GGA-PBEsol gives Hf2Ir2Co2InGa [P-4m2] (P-4m2-ordered, unlike-pair fraction 100%) a lattice constant a of 4.401 Å, a unit cell dimension c of 6.259 Å, a calculated density of 14.30 g/cm³ and an avg. NN distance rNN of 2.682 Å.
r²SCAN predicts that stannite-type Cu2CdSnTe4 has a lattice constant a of 6.255 Å, a unit cell dimension c of 12.37 Å, a calculated density of 5.959 g/cm³, an avg. NN distance rNN of 2.645 Å, a d_min(Te–first shell) of 2.585 Å and a longest Te–neighbour distance in the first coordination sphere of 2.841 Å. Experimentally, Cu2CdSnTe4 (I-42m) has a = 6.198, c = 12.256 Å (stannite, 300 K) and a density of 6.1318 g/cm³ (tetragonal, calculated from lattice parameters, X-ray diffraction).
GGA-PBEsol gives La2LuScGa4 [P4/mmm] a formation energy from the elements of -0.59 eV per atom.
EAM (force field) predicts that W3Co2Al3 [P-62m] has an atomic volume of 16.0 Å³ per atom.
GGA-PBEsol gives BaAl2TiO6 [I-42m] (remark: doubtful: two programs disagree under PBEsol) an electron effective mass m* of 1.42 m₀.
r2SCAN+D3(BJ) gives C16H8N2 [P-1] a computed direct gap Eg,dir of 1.605 eV.
PBEsol+D3(BJ) gives KMgCuS2 [P2/c] a hole effective mass (harmonic mean over directions) of 1.375 m₀.
LDA gives beta-HgS [F-43m] an atomic volume of 24.2 Å³ per atom. As measured, it has a volume of 25.05 Å³/atom (diffraction).
rev-vdW-DF2 gives Hf2PtS6 [R-3] a computed direct gap Eg,dir of 1.457 eV.
LDA predicts that Cr4Al2SiC [P-6m2] has a N(E) within ~0.4 eV of EF of 0.993 states/eV per atom and a maximum site-projected spin moment of 0.002 μB.
r²SCAN predicts that trirutile WV2O6 (uniaxial strain ε = -0.75% along [100]) has a unit cell dimension c of 8.883 Å, a calculated density of 6.707 g/cm³, an avg. NN distance rNN of 1.935 Å, a d_min(O–first shell) of 1.926 Å, a longest O–neighbour distance in the first coordination sphere of 2.014 Å and an average lateral strain of 0.297 %. As measured, unstrained WV2O6 (trirutile, P42/mnm) has a = 4.629, c = 8.912 Å (X-ray powder diffraction) and a density of 6.64 g/cm³ (powder, X-ray density).
r²SCAN gives Bi2O2Te [I4/mmm] (biaxially strained by +1.6% in the (100) plane) an atomic volume of 20.8 Å³ per atom.